Q: What does PBE give for Se8WZr (P422)?
A: The mean density of states in a window of roughly ±0.2 eV centred on EF is 0.295 states/eV per atom.

Q: What does PBE give for HfSiO4 (F-43m) (-2.4% biaxial strain in the (001) plane, other dimensions held)?
A: The min. optical phonon freq. at Γ (imag. as negative) is -126.1 cm^-1, the mean high-frequency relative permittivity is 2.227, the directionally averaged long-wavelength refractive index is 1.492 and the linear birefringence (e-ray index minus o-ray index) is 0.012.
In experiments on unstrained HfSiO4 (phase not stated), the electronic permittivity is 3.8.

Q: What does TPSS give for ordered Cs0.5Rb0.5H (P4/mmm)?
A: The direction-averaged hole mass mh (harmonic mean) is 0.801 m0.

Q: What does PBE give for MoN2Nb (P-6m2)?
A: The B0 is 332 GPa.

Task: estimate the r2SCAN result for hcp Mg (P6_3/mmc) (+3% biaxial strain in the (10-10) plane) (remark: doubtful).
Answer: elastic strain energy 8.969 meV atom⁻¹

Q: What does PBEsol give for ordered AgCl0.8Br0.2 (C2/m) (+3% biaxial strain in the (001) plane, other dimensions held)?
A: The calculated smallest direct gap is 0.940 eV.

Q: What does PBE give for CdMgO4Zn2 (P1) (remark: doubtful: it relaxed to a cell whose proportions differ from the given one's by over 8%)?
A: The V/N is 14.0 Å³/atom.

Task: estimate the r2SCAN result for FeNiPt (P3m1) (-1.5% biaxial strain in the (0001) plane, other dimensions held).
Answer: total magnetic moment per atom 1.33 Bohr magnetons per atom

Q: What does PBE give for In11La2Ni15 (Cm)?
A: The formation energy is -0.22 eV/atom.

Q: What does rev-vdW-DF2 give for SnGeTe2 (Pmc21) (remark: doubtful)?
A: The mean density of states in a window of roughly ±0.2 eV centred on EF is 0.025 states/eV per atom.

Q: What does HSE06+D3(BJ) give for MoOS (P4/nmm)?
A: The calculated electronic band gap is 0.00 eV.

Task: estimate the r2SCAN result for CGeSi2 (Cm).
Answer: V/N 14.6 Å³/atom

Q: What does WC give for Fe3Si (Pm-3n)?
A: The mean density of states in a window of roughly ±0.2 eV centred on EF is 0.746 states/eV per atom, the spin polarisation of the electronic states near the Fermi level is -8.99 % and the maximum local spin moment is 2.184 μ_B.
In the lab, Fe3Si (Fm-3m) shows an ordered moment of 2.2 μB (for Fe).

Task: estimate the PET-OMAD-S (machine-learned potential) result for BiScH6 (Fm-3m).
Answer: B0 37 GPa

Q: What does PBEsol give for Cd4MgS6Zn (P3m1)?
A: The min. optical phonon freq. at Γ (imag. as negative) is 26.22 cm^-1, the mean high-frequency relative permittivity is 5.797 and the directionally averaged long-wavelength refractive index is 2.408.

Task: estimate the HSE03 result for AsIMg2 (R3m).
Answer: calculated electronic band gap 1.29 eV